HgPbTe₂ (space group P4/mmm) | r2SCAN+rVV10 | shear modulus (Hill average) 17.40 GPa | Young's modulus (Hill average) 46.50 GPa | elastic constant C11 70.19 GPa | elastic constant C12 45.49 GPa | elastic constant C13 25.61 GPa | elastic constant C33 92.38 GPa
AsSb₃Se₃Te₃ (space group Cm) | PET-MAD-S 1.6 (machine-learned potential) (remark: doubtful: it includes the strain energy of another functional's geometry) | formation energy -0.1 eV per atom
NbTaC (space group P2/m) | PET-OMat-S (machine-learned potential) | bulk modulus 222 GPa
MgCaAsI (space group Pmm2) | LDA (VWN) | calculated band gap 0.9 eV
Ti₃SiO₈ (space group Cmmm), +1.2% shear strain between [010] and [100] | PBEsol | mean distance to the nearest neighbour 1.858 Å | shortest distance from O to its first shell of neighbours 1.788 Å | longest distance from O to its first shell of neighbours 1.978 Å
Pd₂BaPGe (space group P4mm) | PET-MAD-S 1.6 (machine-learned potential) | formation energy -0.8 eV per atom
CsO₃Cl (space group Pmn2₁), +4.5% biaxial strain in the (100) plane, other dimensions held | LDA (remark: doubtful) | hole mass (harmonic mean over directions) 3.485 m_e
inverse perovskite rubidium auride oxide | PBEsol (remark: doubtful: the gap is so narrow that the bands may be crossed or inverted) | calculated smallest direct gap 0.148 eV
YLuN₂ (space group P4/mmm) | PBEsol (remark: doubtful: the gap is so narrow that the bands may be crossed or inverted) | calculated band gap 0.1 eV
barium-I | PBE | volume 64 Å³ per atom; vs observed: volume 63.44 Å³/atom (300 K, diffraction)
wurtzite lithium bromide, -4.5% uniaxial strain along [1-100] | PBEsol | volume 24 Å³ per atom; vs observed: unstrained LiBr (Fm-3m): volume 20.81 Å³/atom (diffraction)
YInSc₄N₆ (space group Cm) | PBEsol | electron effective mass 0.29 electron masses
BiSbSe₂Te, nanosheet, +1% biaxial strain in its plane | PBE0@PBE | calculated smallest direct gap 2.184 eV
CdZnSSe (space group P3m1), -2.4% uniaxial strain along [0001], other dimensions held | r2SCAN | lowest optical phonon at the zone centre (negative if imaginary) 41.64 cm⁻¹
ordered Zr₀.₂₅Ti₀.₇₅Si (space group Pmmm) | PBE | calculated band gap 0.0 eV
Mg4Zn4S5Se3 (space group R3m), -3% biaxial strain in the (0001) plane, other dimensions held | PBEsol | calculated smallest direct gap 1.924 eV
barium aluminum niobate (space group Fm-3m) | MACE-MPA-0 (machine-learned potential) | lowest optical phonon at the zone centre (negative if imaginary) 130.3 cm⁻¹
Re₃Te₂Se₂Br, nanosheet, +0.5% biaxial strain in its plane | revTPSS | electron affinity 5.1 eV
Ni₆Pd₂Ge₇Si (space group Pm), -1% biaxial strain in the (001) plane | rSCAN | calculated band gap 0.0 eV
ordered InTe₀.₅S₀.₅ (space group P2₁/m) | SCAN (remark: doubtful: it includes the strain energy of another functional's geometry) | formation energy -0.4 eV per atom
Ba2CaHf3O9 (space group Amm2), -1.2% uniaxial strain along [100] | PBE | lattice constant a 4.113 Å | lattice constant b 5.911 Å | lattice constant c 17.81 Å | density 7.626 g/cm³ | mean distance to the nearest neighbour 2.194 Å | shortest distance from Ba to its first shell of neighbours 2.866 Å
PbSnMoO6 (space group P312) | PBEsol | hole mass (harmonic mean over directions) 0.624 m_e
ordered Sn₀.₅Ge₀.₅O (space group Cm) | HSE06@PBE | calculated smallest direct gap 3.049 eV
Sn₆SSe₃Te₂ (space group C2/m), -1.2% biaxial strain in the (001) plane | PET-OMat-S (machine-learned potential) | volume 29 Å³ per atom
AlInPAs (space group Pmm2) | PBEsol | formation energy -0.3 eV per atom
Al₂NbTi₃C₂ (space group P-6m2) | PBE (remark: doubtful: it includes the strain energy of another functional's geometry) | formation energy -0.7 eV per atom
Cd2SeTe (space group Pmn21) | PBEsol+D3 | electron effective mass 0.06 electron masses
Hf₂PbCaO₆ (space group P4/mmm) | LDA (remark: doubtful) | electron effective mass 0.47 electron masses
RuNiAl4 (space group R-3m) | PBEsol | volume 16 Å³ per atom
Li2IrS3 (space group C2/m) | PBEsol | formation energy -0.3 eV per atom
Bi3SbSe6, sheet, +2% uniaxial strain in its plane, at right angles to a shortest lattice vector | PBEsol | transverse strain in the plane -0.498 %
GeSiC2 (space group P3m1) | HSE06 | calculated smallest direct gap 4.888 eV